According to HSE06 hybrid DFT, orthorhombic Ga$_{3}$Al$_{5}$As$_{8}$ (Pmm2) has a computed largest gap near E$_{F}$ of 2.092 eV and a computed ε(lowest unoccupied) − ε(highest occupied) of 2.092 eV.
At the HSE06+D3(BJ) level, Bi substituting for Te (site 2 of 2) in InGa2TeSe2 (P3m1) (1 in 8) (remark: doubtful: a missing or small moment may come from starting with too little spin, or none) shows a computed largest gap near E$_{F}$ of 0.471 eV, a computed ε(lowest unoccupied) − ε(highest occupied) of 0.000 eV, a total spin magnetic moment of the cell of 0.000 μB and a largest atomic spin magnetic moment of 0.000 μB.
According to r2SCAN meta-GGA, the point defect F$_\text{O}$ (site 3 of 3) in monoclinic Hf$_{3}$VO$_{8}$ (C2/m) (1 in 32) has a computed largest gap near E$_{F}$ of 1.030 eV and a computed ε(lowest unoccupied) − ε(highest occupied) of 0.000 eV.
At the r2SCAN meta-GGA level, GaAl2N3 (P31m) shows a computed largest gap near E$_{F}$ of 3.963 eV and a computed ε(lowest unoccupied) − ε(highest occupied) of 3.963 eV. Experiment gives GaAl2N3 (alloy, P63mc) a band gap of 4.87 eV (film, optical transmittance and reflectance).
According to HSE06 hybrid DFT, the point defect Br$_\text{Cl}$ (site 2 of 3) in β-Y$_{2}$NCl$_{3}$ (C2/m) (1 in 18) has a computed largest gap near E$_{F}$ of 3.102 eV and a computed ε(lowest unoccupied) − ε(highest occupied) of 3.102 eV.
According to MS1, monoclinic Rb$_{2}$BaSn$_{2}$Se$_{4}$ (C2/m) has a computed largest gap near E$_{F}$ of 0.849 eV and a computed ε(lowest unoccupied) − ε(highest occupied) of 0.849 eV.
At the DD-PBE0 level, chalcopyrite ZnGeAs$_{2}$ shows a computed largest gap near E$_{F}$ of 0.574 eV and a computed ε(lowest unoccupied) − ε(highest occupied) of 0.574 eV. Experimentally, it has a band gap of 1.16 eV (thermal gap, extrapolated to 0 K, conductivity).
At the HSE06 hybrid DFT level, a neutral O vacancy (site 2 of 2) in VIn2AlO6 (R3) (40-atom cell) shows a computed largest gap near E$_{F}$ of 2.449 eV, a computed ε(lowest unoccupied) − ε(highest occupied) of 2.449 eV, a total spin magnetic moment of the cell of 8 μB and a largest atomic spin magnetic moment of 1.660 μB.
According to HSE06 hybrid DFT, rhombohedral CaNiPt$_{3}$O$_{8}$ (R$\bar{3}$m) has a computed largest gap near E$_{F}$ of 3.651 eV, a computed ε(lowest unoccupied) − ε(highest occupied) of 3.651 eV and a largest atomic spin magnetic moment of 1.764 μB.
According to DFT (PBEsol), W2SSe3 (P3m1) has a computed largest gap near E$_{F}$ of 0.744 eV and a computed ε(lowest unoccupied) − ε(highest occupied) of 0.744 eV.
According to r2SCANh, triclinic Na$_{4}$NiTeO$_{6}$ (P$\bar{1}$) has a computed largest gap near E$_{F}$ of 3.479 eV, a computed ε(lowest unoccupied) − ε(highest occupied) of 3.479 eV and a largest atomic spin magnetic moment of 1.694 μB.
At the DFT (PBEsol) level, Hf substituting for W in 2H-WSe2 (P63/mmc) (1 in 8) shows a computed largest gap near E$_{F}$ of 0.651 eV and a computed ε(lowest unoccupied) − ε(highest occupied) of 0.000 eV. Experiment gives WSe2 (P63/mmc) a band gap of 1.2 eV (n-type).
According to DFT (PBEsol), the point defect P$_\text{N}$ (next to 1 Ge and 2 Si) in orthorhombic GeSiN$_{2}$O (Pmm2) (1 in 16) (remark: doubtful: the cell isn't fully relaxed) has a computed largest gap near E$_{F}$ of 3.099 eV and a computed ε(lowest unoccupied) − ε(highest occupied) of 3.099 eV.
At the HSE06 hybrid DFT level, the point defect Ag$_\text{Cd}$ in orthorhombic CdZn$_{3}$O$_{4}$ (Pmn2$_{1}$) (1 in 4) (remark: doubtful) shows a computed largest gap near E$_{F}$ of 1.096 eV. Measurements on CdZn3O4 (alloy, P63mc) find a band gap of 2.46 eV (film, near-band-edge luminescence).
According to GW (G0W0@HSE06), the point defect Mg$_\text{Be}$ in tetragonal BeCdSe$_{2}$ (I$\bar{4}$2d) (1 in 8) has a computed largest gap near E$_{F}$ of 2.954 eV and a computed ε(lowest unoccupied) − ε(highest occupied) of 2.954 eV.
According to RS-DDH, the point defect Fe$_\text{Si}$ (site 1 of 2) in two-layer pseudowollastonite (CaSiO$_{3}$) (1 in 6) has a computed largest gap near E$_{F}$ of 4.516 eV, a computed ε(lowest unoccupied) − ε(highest occupied) of 4.516 eV, a total spin magnetic moment of the cell of 4 μB and a largest atomic spin magnetic moment of 3.101 μB.